Calculated properties

Experiment gives NbH2 (Fm-3m) a volume of 7.92 Å³/atom (diffraction). Calculations on fluorite-type niobium dihydride (#225) with PBEsol yield an average volume per atom of 7.7 Å^3/atom.

Measurements on NbC (Fm-3m) at ambient pressure find a volume of 11.16 Å³/atom (diffraction). Calculations on B1 columbium carbide (at 2 GPa) with PBEsol yield an average volume per atom of 10.9 Å^3/atom.